## Na2B2Se7 in C2/c
r2SCAN results
formation energy per atom: -0.51 eV atom⁻¹

## orthorhombic SiSe2 in Ibam, F on Se's site
the study of a defect (r²SCAN+rVV10, against HSE06's band edges) results
defect formation energy E_f (E_F at midgap, most favorable chemical potentials): 1.72 eV

## SrPd2Pt3 in P6/mmm, compare: mixture
BEEF-vdW against the same mixture relaxed again results
formation energy from competing phases (BEEF-vdW): -13 meV per atom

## Pd3Se4 in Fd-3m
r2SCAN results
net magnetic moment μ: 0.00 μB per atom

## Li2ZrTeO6 in R3
r2SCAN results
volume: 10.7 Å³/atom
expt.: volume = 10.69 Å³/atom (diffraction)

## Ga7Re(BF4)8 in P1, (1-31) surface
r2SCAN results
surface energy σ: 0.16 J/m2

## LiCl in P63mc
EOM-CCSD results
mean photon energy of the F-centre absorption band by equation-of-motion CCSD: 3.53 eV
EOM-CCSD energy of the lowest component of the F-centre absorption band: 3.50 eV
EOM-CCSD splitting of the F-centre absorption band: 0.08 eV

## Ta3Ge in P42/n, interstitial F
r2SCAN results
F–host binding energy for a single guest atom: 1.30 eV
excess volume of the cell with one added F atom over the pristine cell: 10.1 Å3
change in the cell's net magnetic moment due to a single fluorine interstitial: 0.00 μ_B

## PdBe16Sn8Ge7As32 in P2
r2SCAN results
volume: 20.9 Å³/atom

## Li2(BF4)F in I41/amd
r2SCAN results
net magnetic moment μ: 0.00 μB per atom

## rhombohedral lead niobate in R3m
G0W0 with spin-orbit coupling results
calculated VBM–CBM gap: 4.21 eV

## Sr3MgZr4(AsO4)8 in Cm
PBEsol results
formation energy per atom: -2.17 eV atom⁻¹